Computed values

- SnGeBi2Te5 in R3m, neutral Bi vacancy (site 2 of 2), vs. pure elements, 36 atoms/cell: HSE06 (remark: doubtful: it includes the strain energy of another functional's geometry) formation energy 1.71 eV
- Rb2HgO2 in I4/mmm, N substituting for O, 1 in 18: r2SCAN lattice constant a 4.142 Å, unit cell dimension c 14.28 Å, average distance from the dopant atom to the nearest neighboring atom 1.967 Å, relative variation of the volume per atom 0.551 %
- VPt2S3Se3 in Cm, nanosheet, 2 layers thick: rev-vdW-DF2 D(E) averaged from about 0.2 eV below to about 0.2 eV above E_F 0.273 states/eV per atom, near-E_F spin polarization 72.57 %
- Cu8Al in I4/mmm: EAM (force field) B_0 144 GPa
- Ti2Mn2Co2SnGe in P-4m2: SOGGA energy of mixing ΔE_mix (reference states: TiMnCoGe and TiMnCoSn, both in space group F-43m) 17.92 meV per atom
- Ni5Sb2 in P-1, Bi substituting for Sb (10-fold site), 1 in 8: PBEsol ΔE_sub 1.08 eV
- Rh8Cu in I4/mmm: PET-OMat-S (machine-learned potential) formation energy 0.05 eV per atom
- NbRuCo in P63/mmc: MACE-MPA-0 (machine-learned potential) (remark: without LO-TO splitting) top zone-centre optical mode 225 cm-1
- CdZn7S6Se2 in P3m1, neutral Cd on the Zn site (site 6 of 7), vs. pure elements, 48 atoms/cell: r2SCAN+D4 formation energy 0.55 eV
- α-Ta2C in P-3m1: PBEsol D(E) averaged from about 0.4 eV below to about 0.4 eV above E_F 0.288 states/eV per atom
- YInO3 in P63cm: MS2 computed max. energy gap near E_F 2.301 eV, computed energy gap between occupied and unoccupied states 2.301 eV; vs observed: band gap = 3.8 eV (powder, diffuse reflectance edge)
- AgAlSTe in Cc: WC B_0 59 GPa